Computed values

Formula, Symmetry, Method, V/N [Å^3/atom], measured
vacancy-ordered double perovskite rubidium hexachlorozirconate, -, HSE06, 31, volume 29.29 Å³/atom (diffraction)
BaBiS2F, P4/nmm, PBEsol, 24, -